Simulation summary

According to DFT-r2SCAN, Ti2N (Cmcm) has a V/N of 12.7 Å^3/atom. Experimentally, Ti2N (I41/amd) has a volume of 12.58 Å³/atom (diffraction).

At the DFT-r2SCAN level, a (10-11)-oriented TbAl2Si2 surface (P-3m1) shows an E_vac − EF of 3.50 eV.